Simulation summary

Within SevenNet-0 (machine-learned potential), rock-salt lithium chloride (Fm$\bar{3}$m) is found to have a shear modulus (Hill average) of 22.30 GPa, a Young's modulus (Hill average) of 56.82 GPa, an elastic constant C11 of 66.36 GPa, an elastic constant C12 of 29.70 GPa, an elastic constant C44 of 25.42 GPa and a Poisson's ratio (Hill average) of 0.274. In the lab, it shows a shear modulus of 20.04 GPa (rock salt, 300 K, Hill average of single-crystal constants, ultrasonic pulse), a Young's modulus of 47.97 GPa (NaCl structure, polycrystal, 298 K, Voigt-Reuss-Hill average of single-crystal constants, from single-crystal elastic constants), a C11 of 49.27 GPa (single crystal, 295 K), a C12 of 23.1 GPa (single crystal, 295 K), a C44 of 24.6 GPa (rock-salt, single crystal, 298 K) and a Poisson's ratio of 0.217 (rock salt, 300 K, Hill average of single-crystal constants, ultrasonic pulse).
Within DFT (PBE), zinc-blende gallium(III) arsenide is found to have a shear modulus (Hill average) of 38.92 GPa, a Young's modulus (Hill average) of 95.02 GPa, an elastic constant C11 of 93.69 GPa, an elastic constant C12 of 38.22 GPa and an elastic constant C44 of 48.84 GPa. Experiment gives it a shear modulus of 48.8 GPa (zincblende, isotropic polycrystal average), a Young's modulus of 119 GPa (single crystal), a C11 of 118.8 GPa (single crystal, 293 K, ultrasonic), a C12 of 53.8 GPa (cubic, single crystal) and a C44 of 59.4 GPa (at room temperature, on a single crystal).
Within MACE-MPA-0+D3(BJ) (machine-learned potential), Al4 S1 Se2 Te1 (P3m1) is found to have a shear modulus (Hill average) of 12.78 GPa, a Young's modulus (Hill average) of 32.83 GPa, an elastic constant C11 of 61.89 GPa, an elastic constant C12 of 21.41 GPa, an elastic constant C13 of 13.87 GPa and an elastic constant C33 of 27.60 GPa.
ZnSiN$_{2}$ (zinc silicon nitride) (P3m1) was studied in MACE-MPA-0 (machine-learned potential), where its shear modulus (Hill average) equals 87.14 GPa, its Young's modulus (Hill average) equals 222.3 GPa, its elastic constant C11 equals 289.2 GPa, its elastic constant C12 equals 105.1 GPa, its elastic constant C13 equals 76.14 GPa and its elastic constant C33 equals 401.5 GPa.
wurtzite InAs (P63mc) was studied in r2SCAN meta-GGA, where its shear modulus (Hill average) equals 28.30 GPa, its Young's modulus (Hill average) equals 72.92 GPa, its elastic constant C11 equals 98.65 GPa, its elastic constant C12 equals 42.14 GPa, its elastic constant C13 equals 30.12 GPa and its elastic constant C33 equals 114.6 GPa. Measurements on InAs (F-43m) find a shear modulus of 28 GPa and a Young's modulus of 74 GPa.
Co3 Mn1 (R$\bar{3}$m) was studied in PET-OMat-S (machine-learned potential), where its shear modulus (Hill average) equals 62.10 GPa, its Young's modulus (Hill average) equals 164.4 GPa, its elastic constant C11 equals 306.8 GPa, its elastic constant C12 equals 135.2 GPa, its elastic constant C13 equals 71.81 GPa and its elastic constant C33 equals 248.6 GPa.
Al4 Co1 Ni2 Rh1 (Pmmm) was studied in SevenNet-l3i5 (machine-learned potential), where its shear modulus (Hill average) equals 50.11 GPa and its Young's modulus (Hill average) equals 136.9 GPa.
Ag1 Li3 (Fm$\bar{3}$m) was studied in MACE-MPA-0 (machine-learned potential), where its shear modulus (Hill average) equals 7.09 GPa, its Young's modulus (Hill average) equals 19.09 GPa, its elastic constant C11 equals 21.75 GPa, its elastic constant C12 equals 20.04 GPa, its elastic constant C44 equals 19.72 GPa and its Poisson's ratio (Hill average) equals 0.346.
Within GFN1-xTB (tight binding), Ge9 Si6 Sn1 (P3m1) is found to have a shear modulus (Hill average) of 31.40 GPa, a Young's modulus (Hill average) of 82.33 GPa, an elastic constant C11 of 115.6 GPa, an elastic constant C12 of 58.32 GPa, an elastic constant C13 of 41.44 GPa and an elastic constant C33 of 140.3 GPa.
ferroelectric orthorhombic zirconium dioxide was studied in RPBE, where its shear modulus (Hill average) equals 81.97 GPa, its Young's modulus (Hill average) equals 206.6 GPa, its energy relative to the rutile structure equals 7.22 meV/atom, its Poisson's ratio (Hill average) equals 0.260 and its longitudinal speed of sound in a polycrystal equals 6.639 km/s. When ZrO2 (monoclinic, P21/c) is measured, the shear modulus is 96 GPa (polycrystal, 298 K). When ZrO2 (phase not stated) is measured, the Young's modulus is 210 GPa (ceramic), the Poisson's ratio is 0.31 (engineering ceramic) and the longitudinal speed of sound is 7.02 km/s (ceramic, sample density 5.70 g/cm3).
C2 Cr1 Hf1 (R$\bar{3}$m) was studied in SevenNet-0 (machine-learned potential), where its shear modulus (Hill average) equals 110.3 GPa, its Young's modulus (Hill average) equals 277.5 GPa, its elastic constant C11 equals 305.6 GPa, its elastic constant C12 equals 102.5 GPa, its elastic constant C13 equals 143.6 GPa and its elastic constant C33 equals 343.5 GPa.
As2 Eu1 Pd1 Ru1 (P4/nmm) was studied in MACE-MPA-0 (machine-learned potential), where its shear modulus (Hill average) equals 40.28 GPa, its Young's modulus (Hill average) equals 107.3 GPa, its elastic constant C11 equals 145.8 GPa, its elastic constant C12 equals 84.65 GPa, its elastic constant C13 equals 87.28 GPa and its elastic constant C33 equals 144.0 GPa.
O6 S1 W1 (P4/mmm) was studied in MACE-MPA-0 (machine-learned potential), where its shear modulus (Hill average) equals 138.4 GPa, its Young's modulus (Hill average) equals 341.7 GPa, its elastic constant C11 equals 410.6 GPa, its elastic constant C12 equals 188.4 GPa, its elastic constant C13 equals 35.64 GPa and its elastic constant C33 equals 585.6 GPa.
Pt3Cd3Zn2 (Pmm2) was studied in PET-OMAD-S (machine-learned potential), where its shear modulus (Hill average) equals 40.40 GPa and its Young's modulus (Hill average) equals 111.2 GPa.
Within DFT (PBEsol), Zn2SSe (P-4m2) is found to have a shear modulus (Hill average) of 31.51 GPa, a Young's modulus (Hill average) of 82.49 GPa, an elastic constant C11 of 122.7 GPa, an elastic constant C12 of 34.49 GPa and an elastic constant C13 of 58.87 GPa.
Within PBEsol+U, Ba1 Ca1 O6 Zr2 (Fm$\bar{3}$m) is found to have a shear modulus (Hill average) of 93.55 GPa, a Young's modulus (Hill average) of 236.0 GPa, an elastic constant C11 of 336.9 GPa, an elastic constant C12 of 78.83 GPa and an elastic constant C44 of 75.27 GPa.
Within MACE-MPA-0 (machine-learned potential), Ag3 Cu3 Sn2 (Pm) is found to have a shear modulus (Hill average) of 21.09 GPa and a Young's modulus (Hill average) of 58.22 GPa.
Ba1 Ga1 Ge1 H1 (P3m1) was studied in DFT (PBE), where its shear modulus (Hill average) equals 32.41 GPa, its Young's modulus (Hill average) equals 77.13 GPa, its elastic constant C11 equals 102.5 GPa, its elastic constant C12 equals 20.58 GPa, its elastic constant C13 equals 20.34 GPa and its elastic constant C33 equals 58.33 GPa.
Within r2SCAN meta-GGA, PbTiO3 (Pm-3m) (at 20 GPa) is found to have a shear modulus (Hill average) of 132.0 GPa, a Young's modulus (Hill average) of 341.7 GPa, an elastic constant C11 of 469.2 GPa, an elastic constant C12 of 180.8 GPa and an elastic constant C44 of 124.4 GPa. As measured, PbTiO3 (P4mm) at ambient pressure has a Young's modulus of 81 GPa (298 K). As measured, PbTiO3 (cubic paraelectric, Pm-3m) at ambient pressure has a C11 of 234 GPa (783 K) and a C44 of 62 GPa (783 K).
HfCo2PtSi4 (Pm) was studied in SevenNet-0 (machine-learned potential), where its shear modulus (Hill average) equals 42.95 GPa, its Young's modulus (Hill average) equals 118.2 GPa, its Poisson's ratio (Hill average) equals 0.376, its longitudinal speed of sound in a polycrystal equals 4.909 km/s, its transverse speed of sound in a polycrystal equals 2.186 km/s and its elastic Debye temperature equals 305.1 K.
Ba1 Bi1 F1 Zn1 (P4/nmm) was studied in PET-MAD-S 1.6+D3(BJ) (machine-learned potential) (remark: doubtful: the cell is unstable against strain in DFT), where its shear modulus (Hill average) equals 20.83 GPa, its Young's modulus (Hill average) equals 53.20 GPa, its elastic constant C11 equals 96.41 GPa, its elastic constant C12 equals 14.65 GPa, its elastic constant C13 equals 29.65 GPa and its elastic constant C33 equals 40.46 GPa.
Within DFT (PBE), Cu2 Li1 Na1 O4 (P$\bar{1}$) is found to have a shear modulus (Hill average) of 34.12 GPa, a Young's modulus (Hill average) of 87.87 GPa, a Poisson's ratio (Hill average) of 0.288, a longitudinal speed of sound in a polycrystal of 5.246 km/s, a transverse speed of sound in a polycrystal of 2.864 km/s and an elastic Debye temperature of 427.2 K.
Within PET-MAD-S 1.6 (machine-learned potential), GeSi5 (P3m1) is found to have a shear modulus (Hill average) of 53.50 GPa, a Young's modulus (Hill average) of 132.5 GPa, an elastic constant C11 of 163.7 GPa, an elastic constant C12 of 50.02 GPa, an elastic constant C13 of 40.01 GPa and an elastic constant C33 of 172.7 GPa.
Within DFT (PBEsol), Ge1 O3 Zr1 (Pm$\bar{3}$m) is found to have a shear modulus (Hill average) of 70.14 GPa, a Young's modulus (Hill average) of 185.1 GPa, an elastic constant C11 of 342.5 GPa, an elastic constant C12 of 85.51 GPa and an elastic constant C44 of 45.63 GPa.